Lu2Sn2O7 (C2/m) | SevenNet-l3i5 (machine-learned potential) | modulus of rigidity (Hill average): 36.19 GPa | isotropic Young's modulus in the Voigt–Reuss–Hill (VRH) scheme: 98.08 GPa | Hill-averaged Poisson ratio: 0.355 | longitudinal wave speed cL in a polycrystal: 4.909 km/s | polycrystalline transverse sound velocity: 2.326 km/s | Debye temperature ΘD from the average sound velocity: 310.6 K
tetragonal Fe4PdPt3 (#139) | LDA (remark: doubtful: it includes the strain energy of another functional's geometry) | formation enthalpy: -0.07 eV atom⁻¹
cubic cadmium oxide (#225) | optB88-vdW | atomic volume: 13.5 Å³/atom; vs experiment: volume = 12.94 Å³/atom (diffraction)
tetragonal GeSi3 (#122) | PBEsol | softest optical mode frequency at q = 0 (negative if unstable): 107.3 cm^-1
LiBaSb (P63/mmc) | PBEsol | formation enthalpy: -0.97 eV atom⁻¹
orthorhombic gallium tantalate (#30) | PBEsol | atomic volume: 10.6 Å³/atom
BaCa4Te5 (C2/m), -1.5% biaxial strain in the (001) plane | r2SCAN | softest optical mode frequency at q = 0 (negative if unstable): 55.88 cm^-1
rhombohedral Yb6NbO12 (#148), fixed Y6NbO12 cell | HSE06 | calculated energy band gap: 0.00 eV
tetragonal BaMn2Bi2 (#139), under an applied pressure of 0.5 GPa | PBEsol | density of states within about 0.2 eV of the Fermi energy: 0.133 states/eV per atom | max. atomic spin moment ms: 3.801 μ_B; vs experiment: BaMn2Bi2 (ThCr2Si2-type, I4/mmm) at ambient pressure: ordered moment = 3.83 μB (single crystal, for Mn, 4 K, single-crystal neutron diffraction)
orthorhombic Cs3TaSe2Po2 (#42) | HSE06 | softest optical mode frequency at q = 0 (negative if unstable): 25.83 cm^-1
rhombohedral aluminum nitride (#160), under an applied pressure of 5 GPa | GAM | atomic volume: 10.3 Å³/atom; vs experiment: AlN (P63mc) at ambient pressure: volume = 10.43 Å³/atom (diffraction)
cubic TiVMoIr (#216) | LDA | density of states within about 0.2 eV of the Fermi energy: 0.431 states/eV per atom | mean Fermi speed: 3.011 10⁵ m/s
AuAgCu (Imm2) | PBEsol | Hill-averaged Poisson ratio: 0.404 | longitudinal wave speed cL in a polycrystal: 3.753 km/s | polycrystalline transverse sound velocity: 1.506 km/s | Debye temperature ΘD from the average sound velocity: 205.6 K
TiNbCN (R-3m) | HSE06 | density of states within about 0.2 eV of the Fermi energy: 0.262 states/eV per atom
trigonal Pb5SnS5Se (#156), biaxially strained by +2.4% in the (0001) plane | r2SCAN | strain energy: 7.489 meV atom⁻¹ | mean in-plane stress (negative in compression): 1.853 GPa
Cs3RbN6Br2 (P4) | PBEsol | softest optical mode frequency at q = 0 (negative if unstable): 40.95 cm^-1 | average ε∞: 2.902 | zero-frequency electronic refractive index (directional average): 1.704 | extraordinary minus ordinary refractive index: -0.111